Calculated properties

TiNiSi4 (space group R-3m), neutral Ti vacancy, 24-atom cell
functional: DFT (PBEsol)
average DOS within approximately ±0.4 eV of the Fermi level: 0.327 states/eV per atom

MgCNi3 (space group Pm-3m)
functional: r2SCAN meta-GGA
remark: doubtful
average DOS within approximately ±0.4 eV of the Fermi level: 0.645 states/eV per atom

AlCaAs (space group P3m1, no. 156), (11-20) facet, slab thickness = 7.9 Å
functional: DFT-LDA
theoretical bandgap energy: 0.3 eV

InBiI2Br4 (space group P1, no. 1), free-standing 2D crystal, 2 layers thick
functional: PBE0@PBE
theoretical bandgap energy: 3.6 eV

Fe2O3 (space group R-3c, no. 167)
functional: DFT (PBEsol)
average DOS within approximately ±0.4 eV of the Fermi level: 0.742 states/eV per atom
spin polarization ratio near the Fermi energy: -78.84 %
largest atomic spin magnetic moment: 0.854 μ_B
experimental value: Fe2O3 (α, R-3c): ordered moment = 4.9 μB (for Fe, 4.2 K)

ordered Ge0.8Sn0.2 (space group Imm2, no. 44)
functional: DFT (PBEsol)
enthalpy of formation: 0.0 eV per atom

CaB6 (space group Pm-3m)
functional: PET-OMat-S (machine-learned potential)
enthalpy of formation: -0.4 eV per atom
experimental value: formation enthalpy = -28.6 kcal/mol (298 K)

WZ GaAs
functional: DFT (PBEsol)
unit cell dimension a: 3.992 Å
c: 6.570 Å
ρ_calc: 5.298 g cm⁻³
average nearest-neighbour interatomic distance: 2.449 Å
mean bond length at the Ga site for 4-fold coordination: 2.451 Å
experimental value: a = 3.989, c = 6.564 Å (powder); GaAs (cubic, F-43m): density = 5.31 g/cm³ (298 K)